| compound | space group | case | theory | result | experimental value |
|---|---|---|---|---|---|
| hcp Cd | - | under an applied pressure of 6 GPa | GGA-PBEsol | mean atomic volume 19.3 Å^3/atom | Cd (P63/mmc) at ambient pressure: volume 21.59 Å³/atom (diffraction) |
| CoRuMn₂Ge₂ | P6̄m2, #187 | - | PET-OMat-S (machine-learned potential) | heat of formation -0.15 eV per atom | - |